Calculated properties

crystal & space group & case & method & remark & result & observed \\
\hline
KLaCrO3 (potassium lanthanum chromium oxide) & C2, no. 5 & +0.8% biaxial strain parallel to (001) & HSE06 & - & net spin moment 0.00 μB per atom & - \\
AlGa2PAs2 & I-4m2, no. 119 & - & LDA & - & direction-averaged hole mass m_h (harmonic mean) 0.172 m₀ & - \\
PbGe5C2 & P3m1, no. 156 & 16 GPa & SevenNet-0 (machine-learned potential) & - & mean atomic volume 15.6 Å3/atom & - \\
Cr5Te8 (chromium telluride) & P-3m1, no. 164 & 2 GPa & GGA-PBE & - & net spin moment 1.06 μB per atom & CrTe1.6 (alloy, C2/m) at ambient pressure: saturation moment per atom 0.9231 μB (saturation magnetization) \\
Al2Sc4InYN8 & Cm, no. 8 & - & RPBE & - & electron effective mass m* 0.37 m₀ & - \\
RuCoGeSi & Pmn21, no. 31 & lattice fixed to that of CoNiGeSi & LDA & - & density of states within about 0.2 eV of the Fermi energy 0.733 states/eV per atom & - \\
hexagonal GeSb4Te7 & - & +2% biaxial strain parallel to (0001) & rVV10 & doubtful: the gap is so narrow that the bands may be crossed or inverted & theoretical energy band gap 0.08 eV & GeSb4Te7 (amorphous): optical gap 0.5 eV (film, optical transmission) \\
CaMnO2 (calcium manganese oxide) & C2/m, no. 12 & - & r²SCAN & - & net spin moment 0.00 μB per atom & - \\
Fe2PtNi9 intermetallic & Cmmm, no. 65 & [100] axis strained uniaxially by -1.6% & GGA-PBEsol & - & cell length a 4.924 Å; b-axis length 15.00 Å; cell parameter along the c axis 3.541 Å; density 10.60 g/cm3; mean distance to the closest neighbouring atom 2.431 Å; min. Pt–1NN distance 2.462 Å & - \\
TaW2SnSe3S5 & P3m1 & +2.4% biaxial strain in the (0001) plane & rev-vdW-DF2 & doubtful: the result may owe much to the strain of another method's geometry & density of states within about 0.4 eV of the Fermi energy 0.317 states/eV per atom & - \\
ZrIr intermetallic & Pm-3m, no. 221 & - & SevenNet-0 (machine-learned potential) & - & mean atomic volume 18.2 Å3/atom & volume 18.26 Å³/atom (diffraction) \\
NaVO2 (sodium vanadium oxide) & R-3m, no. 166 & - & PBE+U & not the ground state & theoretical energy band gap 2.31 eV & - \\